cubic SrHfO3 [Pm-3m], neutral O interstitial, 40-atom cell, from the pure elements / GGA-PBE / energy of formation 2.08 eV
MoReS4 [C2/m, monoclinic] / LDA (VWN) / density of states N(E) averaged over approximately EF ± 0.4 eV 0.451 states/eV per atom
TaNbO5 [Pmm2, orthorhombic], neutral V_O (site 2 of 7), supercell size: 28 atoms / GGA-PBE (remark: doubtful) / total spin magnetic moment of the cell 0.217 Bohr magnetons / largest single-site spin moment (m_max) 0.029 Bohr magnetons
MnRuP2 [P21/m, monoclinic] / PET-OMat-S (machine-learned potential) (remark: without LO-TO splitting) / maximum zone-center phonon frequency (no LO-TO splitting) 426 cm^-1
Fe3Co2Ni [P4/mmm], (110) surface, 4.1 Å film / GGA-PBE / surface formation energy 2.00 J m-2
K2Au3, film with its surfaces parallel to the (100) planes, with a thickness of about 7 Å / PBEsol+D3(BJ) (remark: doubtful) / density of states N(E) averaged over approximately EF ± 0.2 eV 0.351 states/eV per atom
ScNbAl2Sb2 [Pm, monoclinic] / r²SCAN / density of states N(E) averaged over approximately EF ± 0.4 eV 0.345 states/eV per atom
Ba6GaBiO2 [P4/mmm, tetragonal] / SevenNet-l3i5 (machine-learned potential) / enthalpy of formation -1.38 eV per atom
Pd2GeSi [Pmc21], (010) surface, 6.2 Å film / GGA-PBEsol / mean nearest-neighbor separation 2.432 Å / film thickness t from the outermost nuclear positions 4.928 Å / minimum atomic pair distance r_min 2.370 Å
BaPbTi2O6 [Imm2, orthorhombic], neutral V_Ti, supercell size: 30 atoms / GGA-PBE / average displacement of first-nearest-neighbor atoms away from the defect site 0.278 Å / largest host-atom relaxation distance 0.977 Å
CdHgSSe [P3m1], (11-20) surface, 6.4 Å film / DFT-LDA (remark: doubtful: it includes the strain energy of another functional's geometry) / surface formation energy 0.42 J m-2
L10 NiFe(1 1 0) surface, film 7.0 angstroms in thickness / GGA-PBE / magnetic moment 1.74 μB/atom
Cd2PCl [P3m1, trigonal] / PBE+D3(BJ) / average volume per atom 27.7 Å³ per atom
WNbS3Te [P3m1, trigonal], As_S (site 3 of 3), 16.7% As substitution / GGA-PBE (remark: doubtful) / density of states N(E) averaged over approximately EF ± 0.4 eV 0.658 states/eV per atom
hexagonal close-packed rhodium(0001) surface, film 19.5 angstroms in thickness / rSCAN (remark: doubtful: it includes the strain energy of another functional's geometry) / surface formation energy 2.12 J m-2
3R-niobium diselenide [R3m, rhombohedral], 2D slab, 2 layers thick / DFT-LDA (remark: doubtful: the k-mesh, or the interpolation on it, may be too coarse) / density of states N(E) averaged over approximately EF ± 0.2 eV 0.874 states/eV per atom
rutile titanium dioxide(1 1 0) surface, film 16.2 angstroms in thickness / DFT-LDA / surface formation energy 0.97 J m-2 [observed: TiO2 (rutile, P42/mnm): mean surface energy = 2.2 J/m² (calorimetry)]
BaSe2 [C2/c] / DFT-LDA / average volume per atom 30.6 Å³ per atom [observed: volume = 33.10 Å³/atom (diffraction)]
CdZnTe2(11-20) surface [P3m1, trigonal], film 13.3 angstroms in thickness / r²SCAN / mean nearest-neighbor separation 2.670 Å / film thickness t from the outermost nuclear positions 11.91 Å / minimum atomic pair distance r_min 2.578 Å
MoTe2, neutral Te vacancy (site 2 of 2) in a sheet, 36-atom cell / GGA-PBE / height difference Δz between the highest and lowest atoms 4.162 Å / average displacement of first-nearest-neighbor atoms away from the defect site 0.092 Å / largest host-atom relaxation distance 0.136 Å
scheelite lanthanum niobate / HSEsol / computed largest Eg near the Fermi energy 5.634 eV / computed gap between the highest occupied and lowest unoccupied levels 5.634 eV [observed: LaNbO4 (monoclinic fergusonite, C2/c): band gap = 4.35 eV (powder, UV-vis diffuse reflectance)]
lithium telluride (Li2Te), film with its surfaces parallel to the (111) planes, around 11 angstroms thick, outermost lithium swapped out for copper / PW91+U / E_vac − E_VBM 5.34 eV
barium disulfide (BaS2) [Cmcm, orthorhombic], (0 0 1) face, film 6.0 angstroms in thickness / GGA-PBEsol / conduction band minimum below the vacuum level 2.74 eV
In4GaAs2Sb3 [R3m] / GGA-PBE (remark: doubtful) / arithmetic mean of the Voigt and Reuss shear moduli 19.38 GPa / VRH-averaged elastic modulus E 50.23 GPa / elastic stiffness c11 67.32 GPa / elastic stiffness c12 30.73 GPa / elastic stiffness c13 22.88 GPa / elastic stiffness c33 81.10 GPa
Co [Fm-3m], (111) surface, 12.0 Å film / GGA-PBE / work function 5.06 eV [observed: Co (fcc, Fm-3m): work function = 5 eV]
titanium monosilicide (TiSi), film with its surfaces parallel to the (010) planes, with a thickness of about 8 Å / GGA-PBEsol / work function 3.66 eV
TaW3Se4Te4 [P3m1, trigonal], neutral Te_Se (site 1 of 4), supercell size: 36 atoms / optB88-vdW / density of states N(E) averaged over approximately EF ± 0.4 eV 0.227 states/eV per atom
CaCd2P2(11-20) surface [P-3m1, trigonal], film 8.6 angstroms in thickness / GGA-PBE / conduction band minimum below the vacuum level 3.64 eV
Hf3SnGe2Si2O16 [C2] / mBJ (remark: doubtful) / mh* (harmonic average over directions) 1.911 m_e
CoCu [P-6m2], (11-20) surface, 3.7 Å film / GGA-PBE / surface formation energy 1.92 J m-2
hcp Al [P63/mmc], (0001) surface, 9.4 Å film / GGA-PBE / computed energy band gap 0.00 eV [observed: bulk Al (Fm-3m): band gap = 0 eV (a metal, no gap)]
Si3C(11-20) surface [R3m, rhombohedral], film 9.9 angstroms in thickness / DFT-LDA / density of states N(E) averaged over approximately EF ± 0.2 eV 0.306 states/eV per atom